First-principles data

Formula, Symmetry, System, experimental value, Theory, Remark, Result
Ca2SnPBr3, P4/mmm, "+1.5% uniaxial strain along [100], other dimensions held", -, GGA-PBEsol, -, density of states within about 0.2 eV of the Fermi energy 0.127 states/eV per atom; ΔE vs. the undeformed cell 1.691 meV per atom; longitudinal stress in uniaxial tension (+) or compression (−) 1.274 GPa
SnCu2Ir, "R3m, No. 160", at 2.5 GPa, -, LDA, -, density of states within about 0.2 eV of the Fermi energy 0.258 states/eV per atom
BiScO2Te, "I4mm, No. 107", -1% biaxial strain in the (110) plane, -, GGA-PBEsol, -, unit cell dimension a 3.806 Å; lattice constant c 12.13 Å; mass per unit volume 7.814 g/cm^3; mean nearest-neighbour (NN) spacing 2.382 Å; shortest Bi–neighbor distance in the first coordination shell 2.312 Å; maximum distance from Bi to its first-shell neighbors 2.312 Å
ordered InTe0.5Se0.5, "R3m, No. 160", -1.5% biaxial strain in the (0001) plane, -, PBE+D3(BJ), -, volume 31.5 Å^3/atom
VTaS5, "Pmm2, No. 25", -, -, GGA-PBE, doubtful, electron effective mass 2.07 m_0
half-Heusler BiCoZr, -, -1.5% uniaxial strain along [001], -, GW (G0W0 from PBEsol), -, calculated smallest valence-to-conduction band gap at the same k-point 1.826 eV
Y2Se3, R-3m, -, -, LDA, -, calculated smallest valence-to-conduction band gap at the same k-point 2.012 eV
Ca3O2Se, "P-3m1, No. 164", -, -, GGA-PBEsol, -, volume 17.0 Å^3/atom
Co4MoTi, "F-43m, No. 216", -, -, AM05, -, volume 11.6 Å^3/atom
Ta4CN3, "Cmmm, No. 65", -, -, LDA, -, density of states within about 0.2 eV of the Fermi energy 0.334 states/eV per atom
Li2GeO3, "Cmc21, No. 36", "-2.4% biaxial strain in the (001) plane, other dimensions held", unstrained Li2GeO3 (Cmc21): optical gap 6.0 eV, PBEsol+D3, -, calculated VBM–CBM gap 3.78 eV
ordered Sc0.5Ga0.5N, "P3m1, No. 156", -, -, vdW-DF2, -, formation enthalpy -1.25 eV atom⁻¹
Ni4Co2PtMn, "Pmm2, No. 25", -, -, r²SCAN, doubtful: it includes the strain energy of another functional's geometry, formation enthalpy -0.08 eV atom⁻¹
GaCd2CuTe4, "Cm, No. 8", -, -, MACE-MPA-0 (machine-learned potential), -, bulk modulus 38 GPa
PtZrS4, "C2/m, No. 12", -1.6% uniaxial strain along [001], -, rVV10, without LO-TO splitting, highest Γ-point phonon frequency 331 cm⁻¹
ordered In0.5Ga0.5Sb, "Ima2, No. 46", -, -, GGA-PBEsol, -, formation enthalpy -0.08 eV atom⁻¹